Computed values

| Compound | Symmetry | System | Functional | Remark | Result | measured |
|---|---|---|---|---|---|---|
| Sc₂Sb₂S₃Te₃ | Cm | isolated sheet, 2 layers | DFT (LDA) | - | calculated smallest direct gap 0.995 eV | - |
| ZrSiN₂F₂ | - | thin (010)-oriented layer, about 7 Å thick (on the ordered crystal's own axes), with Br for the outermost F | DFT (r2SCAN) | - | calculated smallest direct gap 3.259 eV | - |
| SnGe | P-3m1 | neutral Sn vacancy defect (next to 4 Ge), 32-atom cell, Ge-rich | DFT (PBEsol) | - | energy of formation 2.42 eV | - |
| In₂GaP₂Sb | P3m1 | - | PET-MAD-S 1.6 (machine-learned potential) | - | lowest optical-branch frequency at the BZ center (negative for an imaginary mode) 40.17 1/cm | - |
| WTeS | C2/m | isolated sheet, 1 layer | RPBE | - | electron affinity χ 3.15 eV | - |
| chalcopyrite CuInSe2 | I-42d | - | hybrid DFT (HSE06) | - | calculated smallest direct gap 0.666 eV | band gap = 1.0 eV (chalcopyrite, direct) |
| rutile GeO2 | P42/mnm | Fe substituting for Ge, 1 in 8 | DFT (PBEsol) | - | total magnetic moment per cell 2 μB; highest spin magnetic moment among all atomic sites 1.606 μB | - |
| LaYC2I2 | Cm | sheet, 1 layer | PBE+D3(BJ) | - | E_form -1.04 eV atom⁻¹ | - |
| rutile (TiO₂) | - | (001)-oriented surface, 5.8 Å film | DFT (PBE) | - | calculated band gap 2.68 eV | bulk TiO2 (rutile, P42/mnm): band gap = 3.0 eV (direct) |
| TiRh | R-3m | (11-20)-oriented surface, 7.3 Å film | DFT (PBE) | doubtful: it includes the strain energy of another functional's geometry | surface energy per unit area 1.79 J m-2 | - |
| face-centered cubic Ba | - | (111)-oriented surface, 7.1 Å film | DFT (PBEsol) | - | density of states within about 0.2 eV of the Fermi energy 1.987 states/eV per atom | - |
| NbSe₂ | P6₃/mmc | isolated sheet, 3 layers | rev-vdW-DF2 | - | E_vac − E_F 5.78 eV | NbSe2 (P63/mmc): work function = 5.9 eV |
| MgSiO₃ | C2/m | (100)-oriented surface, 5.2 Å film | DFT (PBE) | - | VBM depth below vacuum 6.31 eV | - |
| MoWS₄ | C2/m | - | AM05 | - | calculated smallest direct gap 1.601 eV | Mo0.5W0.5S2 (alloy, 2H, P63/mmc): smallest direct gap = 1.94 eV (80 K, reflectance spectroscopy) |
| HfZr3N4 | Pmmm | - | DFT (PBE) | - | a 3.238 Å; unit cell dimension b 4.579 Å; unit-cell parameter c 6.488 Å | - |
| SiGeO₄ | P2₁ | (100)-oriented surface, 4.4 Å film | DFT (LDA) | - | calculated smallest direct gap 3.995 eV | - |